At the HISS level, ordered Mg₀.₅Zn₀.₅S₀.₅Se₀.₅ in R3m (pressure: 0.5 GPa) shows a theoretical electronic band gap of 3.21 eV.
At the HSE06 level, LaCuSb in P-6m2 shows a theoretical electronic band gap of 0.00 eV.
According to HSE06, VTa₂SiC₄ in P3m1 (in the unit cell of Ta₂NbSiC₄) has a theoretical electronic band gap of 0.00 eV.
At the HISS level, ordered GaP₀.₇₅As₀.₂₅ in P3m1 (+1% biaxial strain parallel to (112̄0)) shows a theoretical electronic band gap of 2.08 eV. In the lab, GaP0.75As0.25 (alloy, F-43m) shows a band gap of 2.12 eV (300 K, indirect, single-crystal epitaxial film, optical measurement).
According to optB86b-vdW, Ru₃Cu₃NbTa₂Ti₃ in Cmm2 has a theoretical electronic band gap of 0.00 eV.
According to PBEsol, PdIrV in P6₃/mmc has a theoretical electronic band gap of 0.00 eV.
According to vdW-DF-cx, SnInPd₂ in P4/mmm has a theoretical electronic band gap of 0.00 eV.
According to PBEsol, HgSb₂F₈ in C2/m has a theoretical electronic band gap of 2.61 eV.
At the r2SCAN level, AuBaSi₂P₃ in P2₁/m shows a theoretical electronic band gap of 1.14 eV.
According to HSE06+D3(BJ), NiPtTe₄ in P2/m has a theoretical electronic band gap of 0.00 eV.
At the HSE12s level, Zn2Si in Fm-3m (-1% biaxial strain in the (001) plane) shows a theoretical electronic band gap of 0.00 eV.
According to HSE06, AlSi₂HS in P3m1 (in the unit cell of GaSi₂HS) has a theoretical electronic band gap of 1.89 eV.
According to revTPSS, LaYPt2B2N2 in P4mm has a theoretical electronic band gap of 0.00 eV.
At the HSE06 level, WBaSe₄ in I4₁/a shows a theoretical electronic band gap of 1.65 eV.
According to M06-2X, wurtzite MgSe has a theoretical electronic band gap of 5.80 eV. Experimentally, MgSe (zincblende, F-43m) has a band gap of 4.0 eV.
According to HSE06, Ga₂NiRh₃ in P3̄m1 (shear strain of +1.5% between the [0001] and [112̄0] directions) has a theoretical electronic band gap of 0.00 eV.
At the MS0 level, MgSiN₂ in I4̄2d (in the unit cell of CdSiN₂) shows a theoretical electronic band gap of 3.89 eV. As measured, unstrained MgSiN2 (wurtzite-type superstructure, orthorhombic, Pna21) has a band gap of 5.6 eV (powder, X-ray absorption and emission spectroscopy).
At the r2SCAN+SOC level, Al₅In₂As₄Sb₃ in R3m shows a theoretical electronic band gap of 0.00 eV.
At the DD-PBE0 level, BaNaTeF in P4/nmm shows a theoretical electronic band gap of 4.07 eV.
According to PBE0, GdAsO4 in I41/amd has a theoretical electronic band gap of 6.83 eV.
According to HISS, AuKSe₂ in P4/mbm (-3% equibiaxial strain in (100), other strain components zero) has a theoretical electronic band gap of 2.08 eV.
According to SCAN+rVV10, AlGa3P2Sb2 in C2 (-1% biaxial strain in the (100) plane) has a theoretical electronic band gap of 1.15 eV.
At the HSE06 level, h-BN in P63/mmc shows a theoretical electronic band gap of 5.55 eV. Experiment gives it a band gap of 6.4 eV (hexagonal, approximate).
According to r2SCAN, ordered In₀.₅Ga₀.₃₇₅Al₀.₁₂₅P in P4̄m2 has a theoretical electronic band gap of 1.53 eV.